First-principles data

| formula | symmetry | system | functional | remark | result | lab value |
|---|---|---|---|---|---|---|
| BiSnSbTe$_4$ | - | two-dimensional (2D) nanosheet, +3% uniaxial strain in its plane, at right angles to a shortest lattice vector | DFT (PBE) | - | ionization potential 5.06 eV | - |
| InAlS3 | P63/mmc | - | DFT (PBE) | - | elastic constant C33 147.3 GPa; elastic constant C44 41.07 GPa; hole mass (harmonic mean over directions) 0.889 m_e | - |
| vanadium telluride (VTe$_2$) | - | two-dimensional (2D) nanosheet | DFT (PBEsol) | - | electron affinity 4.96 eV | - |
| aluminum ruthenium iron oxide (Al$_2$RuFeO$_6$) | R3 | +1.5% biaxial strain in the (0001) plane | DFT (PBEsol) | doubtful | net magnetic moment 0.33 μB per atom | - |
| Al$_2$NP | R3m | -0.75% biaxial strain in the (0001) plane | DFT (PBE) | - | lattice constant a 3.457 Å; lattice constant c 17.54 Å; density 2.715 g/cm³; mean distance to the nearest neighbour 2.037 Å; shortest distance from N to its first shell of neighbours 1.913 Å; longest distance from N to its first shell of neighbours 2.065 Å | - |
| rutile MgF2 | P42/mnm | - | DFT (PBEsol) | - | volume 11.0 Å³ per atom | volume = 10.73 Å³/atom (diffraction) |
| SrZrO3 | Pm-3m | on the lattice of SrTiO3 | r2SCAN meta-GGA | - | computed band gap 4.20 eV | - |
| Nb-Mo-Co compound NbMoCo$_6$ | P-6m2 | -1.5% uniaxial strain along [0001] | LDA (VWN) | doubtful | density of states within about 0.2 eV of the Fermi level 1.034 states/eV per atom | - |
| In$_2$PSb | P3m1 | - | DFT (PBE) | - | bulk modulus 45 GPa | - |
| h-BN-type MgO | - | - | r2SCAN meta-GGA | doubtful: it includes the strain energy of another functional's geometry | energy relative to the R-3m structure -3.72 meV/atom | - |
| H-LaBO$_3$ | - | -2% uniaxial strain along [001] | DFT (PBE) | - | lowest optical phonon at the zone centre (negative if imaginary) 75.63 cm⁻¹; mean electronic relative permittivity 3.713; long-wavelength refractive index (mean over directions) 1.927 | unstrained LaBO3 (Pnma): refractive index = 1.8 (powder, at 589 nm, least principal value, grain immersion in white light) |
| zinc tin oxide (Zn$_2$Sn$_3$O$_8$) | P6$_3$mc | -1% biaxial strain in the (0001) plane | rigid-ion Morse (force field) | - | energy relative to the unstrained cell 2.515 meV/atom; mean in-plane stress, positive in tension -3.373 GPa | - |
| LaMn2Li3 | P6/mmm | +1.2% uniaxial strain along [1-100] | DFT (PBEsol) | - | density of states within about 0.4 eV of the Fermi level 0.802 states/eV per atom; largest spin moment on one atom 3.361 μB; energy relative to the unstrained cell 0.429 meV/atom; uniaxial stress, positive in tension 0.533 GPa | - |
| PbSi$_3$C$_4$ | Cm | on the lattice of SnSi3C4 | r2SCAN meta-GGA | - | hole mass (harmonic mean over directions) 0.669 m_e | - |
| CaSbO$_3$ | Pm-3m | - | DFT (PBE) | - | density 4.747 g/cm³; mean distance to the nearest neighbour 2.267 Å; lattice constant a 4.187 Å; mean distance from the Ca site to its 12 nearest neighbours 2.961 Å | - |
| HfNbSe4 | P2/m | at 4 GPa | PBE+D3(BJ) | - | volume 20.6 Å³ per atom | - |